compound, symmetry, case, functional, remark, result, expt.
SrCaNCl, R3m, -, DFT-r2SCAN, -, volume 21.0 Å³ per atom, -
titanium niobium carbide (TiNb3C4), Pm-3m, at the lattice parameters of Nb3CrC4, DFT-HSE06, without LO-TO splitting, highest zone-center phonon frequency 629 cm⁻¹, -
P2Se3, P-3m1, at the lattice parameters of As2Se3, rVV10, -, lowest optical phonon at the zone centre (negative if imaginary) -145.1 cm⁻¹, -
tetragonal BaO2, -, "ε_[001] = +1.5%, uniaxial", DFT-r2SCAN, -, volume 16.8 Å³ per atom, unstrained BaO2 (I4/mmm): volume = 16.52 Å³/atom (diffraction)
SrP2O6, P-31m, -, DFT-PBEsol, -, static dielectric constant 9.6, -
AgAl2Se3I, Cm, -, MACE-MPA-0 (machine-learned potential), -, bulk modulus 30 GPa, -
HgBe2ZnS2Se2, Cmm2, -, HISS, -, calculated band gap 2.79 eV, -
silver copper indium telluride (AgCuIn2Te4), I-42m, -, DFT-HSE06, -, calculated smallest direct gap 0.709 eV, -
K2SnHfSe4, P2/m, +1.12% shear strain between [100] and [010], DFT-PBEsol, -, energy relative to the unstrained cell 0.333 meV/atom; shear stress 0.348 GPa, -
Ba2Sb2O2Te3, C2/m, -, DFT-r2SCAN, -, highest zone-centre vibration of the computed cell 582.8 cm⁻¹, -
strontium cadmium phosphide (Sr2CdP2), Cmc2_1, -, PET-MAD-S 1.6 (machine-learned potential), -, shear modulus (Hill average) 30.12 GPa; Young's modulus (Hill average) 74.29 GPa; Poisson's ratio (Hill average) 0.233; longitudinal speed of sound in a polycrystal 4.487 km/s; transverse speed of sound in a polycrystal 2.647 km/s; elastic Debye temperature 291.0 K, -
ordered CdTe0.25Se0.75, P-43m, -, PET-OMAD-S (machine-learned potential), -, transverse speed of sound in a polycrystal 1.577 km/s; elastic Debye temperature 171.0 K, -
B2Al4N5As, P3m1, -, DFT-PBEsol, -, lowest optical phonon at the zone centre (negative if imaginary) 34.53 cm⁻¹, -
In2Al3As4Sb, R3m, -, DFT-PBEsol, without LO-TO splitting, highest zone-center phonon frequency 360 cm⁻¹, -
scandium silicide (Sc3Si), P6_3/mmc, -, DFT-PBEsol, -, volume 19.2 Å³ per atom, -
ordered AgBTe1.5Se0.5, C2, -, DFT-HSE06, -, highest zone-centre vibration of the computed cell 567.8 cm⁻¹, -